Simulation summary

crystal & symmetry & case & experimental value & theory & result \\
\hline
Ga$_{3}$InSe$_{2}$S$_{2}$ & P3m1 & - & - & SevenNet-0+D3(BJ) (machine-learned potential) & volume 24 Å3/atom \\
Zr2SnGeO8 & Cmm2 & - & - & DFT (PBEsol) & CBM effective mass 0.63 mₑ \\
NiFe$_{2}$ & I4/mmm & I4/mmm starting geometry & - & WC & calculated band gap 0.0 eV \\
Al$_{2}$BiGaO$_{6}$ & Pm & - & - & HSE06@PBE & calculated band gap 3.4 eV \\
Sn$_{8}$Ni$_{3}$Co & P4/mmm & - & - & DFT-LDA & volume 19 Å3/atom \\
O3-lithium nickel dioxide & - & (0001) biaxial strain, ε = +1.5% & - & revPBE & average band velocity magnitude at E$_{F}$ 1.529 10⁵ m/s; spin polarisation of the electronic states near the Fermi level 100 %; highest spin magnetic moment among all atomic sites 0.801 μB \\
Al$_{2}$PSb & R3m & (0001) biaxial strain, ε = +1.6% & - & DFT (PBEsol) & lattice parameter a 4.172 Å; c lattice constant 20.07 Å; D$_{calc}$ 3.403 g/cm³; average nearest-neighbour interatomic distance 2.463 Å; minimum distance from P to its nearest neighbors 2.373 Å; largest P–ligand distance in the first coordination shell 2.495 Å \\
α-trizinc divanadate & - & (100) biaxial strain, ε = +1.6% & unstrained Zn3V2O8 (Cmce): band gap 2.96 eV (powder, UV-vis absorption edge with integrating sphere) & DFT (PBE) & calculated E$_{g}$ (direct) 2.770 eV \\